AuAg₂In₂ (Aea2), 2 GPa
functional: DFT (r2SCAN)
average volume per atom: 21 A^3/atom

CuAuTe₂ (R3̄m)
functional: DFT-PBEsol
average volume per atom: 21 A^3/atom

CsSnClIBr (P4/mmm), +2.4% uniaxial strain along [100], other dimensions held
functional: GLLB-SC
calculated E_g^dir: 0.802 eV

Ta₃VO₁₀ (Pm)
functional: DFT (LDA)
remark: without LO-TO splitting
ω_max(Γ): 1033 cm-1

LiBiO3 (R-3c), at 2.5 GPa
functional: DFT (r2SCAN)
a: 5.339 Å
c-axis lattice parameter: 14.13 Å
crystal density: 7.537 g/cm3
average nearest-neighbour interatomic distance: 1.926 Å
smallest first-neighbour distance of lithium: 1.885 Å
maximum first-shell Li–neighbour separation r_max: 1.885 Å

Ge5S2Se3 (R-3m)
functional: PET-OMat-S (machine-learned potential)
isotropic shear modulus μ (Hill approximation): 33.83 GPa
E_Hill: 84.59 GPa
single-crystal elastic constant C11: 101.2 GPa
single-crystal elastic constant C12: 29.10 GPa
single-crystal elastic constant C13: 41.78 GPa
single-crystal elastic constant C33: 81.00 GPa

ErYAg₆ (R3̄m)
functional: DFT-PBEsol
net spin moment: 0.3 μB/atom

CoNiSi₄ (R3̄m), (101̄0) biaxial strain, ε = -1%
functional: GFN1-xTB (tight binding)
average volume per atom: 14 A^3/atom

YSc₂InN₄ (Cccm)
functional: DFT-PBE
calculated VBM–CBM gap: 0.7 eV

alpha-TiNBr (Pmmn), (001) biaxial strain, ε = +1.5%
functional: PBE+D3(BJ)
a: 3.397 Å
unit cell dimension b: 3.984 Å
c-axis lattice parameter: 8.168 Å
crystal density: 4.259 g/cm3
average nearest-neighbour interatomic distance: 2.211 Å
smallest first-neighbour distance of titanium: 2.012 Å
experiment: TiNBr (Pmmn): a = 3.927, b = 3.349, c = 8.332 Å (on the paper's own axes)

InB₃N₄ (Pmm2)
functional: WC
density of states within about 0.2 eV of the Fermi energy: 0.119 states/eV per atom

IrCu₂Al (R3m), 2.5 GPa
functional: DFT (LDA)
density of states within about 0.2 eV of the Fermi energy: 0.439 states/eV per atom

NiPS3 (C2/m), +1.2% uniaxial strain along [010]
functional: DFT (LDA)
remark: not the ground state
net spin moment: 0.0 μB/atom

AgGaSeS (I212121)
functional: DFT (r2SCAN)
a: 5.758 Å
unit cell dimension b: 5.981 Å
c-axis lattice parameter: 10.71 Å
crystal density: 5.197 g/cm3
average nearest-neighbour interatomic distance: 2.389 Å
smallest first-neighbour distance of sulfur: 2.301 Å

Zr₄VC₅ (R3̄m)
functional: DFT-PBEsol
density of states within about 0.2 eV of the Fermi energy: 0.309 states/eV per atom

Si₂HfCN₂ (P3m1)
functional: DFT-PBE
density of states within about 0.4 eV of the Fermi energy: 0.137 states/eV per atom

MgZnSc₄O₈ (F4̄3m), uniaxial strain ∥ [001]: -2.4%
functional: SevenNet-l3i5 (machine-learned potential)
strain energy per atom: 2.987 meV/atom
uniaxial tensile stress (negative in compression): -3.181 GPa

TaVN₂ (P6̄)
functional: DFT-PBEsol
a: 5.040 Å
c-axis lattice parameter: 5.633 Å
crystal density: 10.45 g/cm3
average nearest-neighbour interatomic distance: 1.975 Å

CTi₃O₈ (P3m1)
functional: GFN1-xTB (tight binding)
calculated E_g^dir: 3.102 eV

CdHgZnTe3 (Cc)
functional: BLYP
remark: doubtful: it includes the strain energy of another functional's geometry
total energy minus that of the Cm configuration in which 71% of pairs are unlike: -0.088 meV/atom

TaWMo₂Se₈ (Pmm2), (010) biaxial strain, ε = +1.5%
functional: GFN1-xTB (tight binding)
average volume per atom: 20 A^3/atom

cubic ZrN, (001) biaxial strain, ε = -0.75%
functional: PET-MAD-S 1.6 (machine-learned potential)
remark: without LO-TO splitting
ω_max(Γ): 493 cm-1

Rb2NaCr3F12 (R-3m)
functional: PBE+U
average volume per atom: 16 A^3/atom

cubic BaRuO₃
functional: DFT (r2SCAN)
net spin moment: 0.5 μB/atom
experiment: saturation moment per atom 0.16 μB (3C cubic perovskite)

Sc3InGaN5 (I4mm), +0.5% uniaxial strain along [001]
functional: DFT-PBEsol
a: 3.158 Å
c-axis lattice parameter: 22.45 Å
crystal density: 5.776 g/cm3
average nearest-neighbour interatomic distance: 2.171 Å
smallest first-neighbour distance of scandium: 2.132 Å
maximum first-shell Sc–neighbour separation r_max: 2.353 Å

Ge₂SSe (P2₁/m), +3.6% biaxial strain parallel to (001), zero out-of-plane strain
functional: rev-vdW-DF2
average nearest-neighbour interatomic distance: 2.498 Å
smallest first-neighbour distance of germanium: 2.437 Å
maximum first-shell Ge–neighbour separation r_max: 2.623 Å

SbBN₂ (C2/m)
functional: LAK
density of states within about 0.2 eV of the Fermi energy: 0.082 states/eV per atom

AgScO₂ (R3̄m)
functional: PET-OMat-S (machine-learned potential)
softest optical mode frequency at q = 0 (negative if unstable): -50.09 cm-1

SnGeSe₂, 2D sheet, +3.6% equibiaxial in-plane strain
functional: DFT (LDA)
hole effective mass m_h* harmonically averaged over directions: 0.324 mₑ
strain energy per atom: 18.73 meV/atom
mean in-plane stress (σ_xx + σ_yy)/2 (negative in compression): 3.569 N/m

beta-Li₃N, (101̄0) biaxial strain, ε = +1.5%
functional: DFT (LDA)
calculated E_g^dir: 2.104 eV

CoPtCu (P3m1)
functional: DFT-PBE
average volume per atom: 13 A^3/atom

GeSi₄ (R3m), (101̄0) biaxial strain, ε = -1%
functional: PET-OMAD-S (machine-learned potential)
strain energy per atom: 2.132 meV/atom
mean biaxial stress (tension positive): -1.702 GPa